DFT results

orthorhombic TbScO3 (terbium scandate) (Pnma) (on the r2SCAN structure) was studied in G0W0 from r2SCAN (remark: 4f levels left out), where its calculated band gap equals 7.16 eV. As measured, TbScO3 (Pnma) has an optical gap of 5.61 eV (extrapolated as a direct edge, at an unstated temperature, by spectroscopic ellipsometry, on a film).

Within r2SCAN+rVV10 with independent particles and HSE06's gap, where absorption reaches 1 per μm, monoclinic Na2In2GeS6 (Cc) (on the r2SCAN+rVV10 structure) is found to have a calculated optical gap of 3.56 eV. Experimentally, it has a band gap of 3.17 eV (powder, 298 K, UV-vis diffuse reflectance).

Within revTPSS, orthorhombic Cs2CuNbSe4 (Fddd) is found to have a lattice constant a of 5.748 Å, a lattice constant b of 14.785 Å and a lattice constant c of 25.857 Å. When Cs2CuNbSe4 (Fddd) is measured, a = 5.804, b = 14.486, c = 25.418 Å (293 K, X-ray diffraction, on the paper's own axes).

Within AFQMC, alpha-tin(II) selenide (on the r2SCAN+rVV10 structure) is found to have a cohesive energy of 3.50 eV per atom. Experiment gives it a cohesive energy of 619 kJ/mol (heats of formation).

Within HSEsol, cubic nickel disulphide is found to have a calculated band gap of 2.01 eV. In the lab, NiS2 (Pa-3) shows a band gap of 0.27 eV (vaesite, 300 K, approximate value).

Within HSE06, cubic perovskite caesium calcium chloride is found to have a volume of 32.2 Å³/atom.

Within r2SCAN+D3, rock-salt magnesium sulphide is found to have a calculated least direct gap of 4.81 eV.

rock-salt chromium mononitride (Fm-3m) (on the r2SCAN structure) was studied in RPA, where its energy of formation equals -0.63 eV/atom. Measurements on it find a formation enthalpy of -29 kcal/mol (γ).

Within PET-MAD (a learned potential that was trained on r2SCAN), at its own relaxed structure and not DFT's, Ba2TiO4 (P21/c) is found to have an energy of formation of -3.31 eV/atom. Measurements on Ba2TiO4 (P21/c) find a formation enthalpy of -3.3211 eV/atom (298 K).

orthorhombic BaLa2In2S7 (Pbam) was studied in SCAN, where its lattice constant a equals 11.658 Å, its lattice constant b equals 12.486 Å and its lattice constant c equals 4.082 Å.

Within MACE-MPA-0 (a learned potential that was trained on PBE), at its own relaxed structure and not DFT's, D8₈ Mn5Si3 is found to have a volume of 11.8 Å³/atom. Experiment gives it a volume of 12.44 Å³/atom (diffraction).

β-ruthenium tetraphosphide (on the r2SCAN structure) was studied in LC-ωPBE, where its calculated band gap equals 6.60 eV. When it is measured, the band gap is 0.64 eV (h, triclinic, powder, 400 to 550 K, thermal gap, twice the resistivity activation energy, resistivity vs temperature).

Within r2SCAN+D4, monoclinic CsSbS2 (P21/c) is found to have a calculated least direct gap of 2.34 eV.

triclinic copper(II) tungstate (on the r2SCAN structure) was studied in r2SCANh, where its calculated band gap equals 2.74 eV. Experimentally, CuWO4 (P-1) has a band gap of 2.3 eV (triclinic, wolframite-related, 300 K, optical absorption).

Within rVV10, AgBiP2S6 (P-1) is found to have an energy of formation of -0.29 eV/atom.

trigonal BaCu2GeS4 (P3121) (on the r2SCAN structure) was studied in r2SCAN with independent particles and HSE06's gap, where absorption reaches 1 per μm, where its calculated optical gap equals 2.43 eV. Experimentally, BaCu2GeS4 (P3121) has a band gap of 2.47 eV (powder).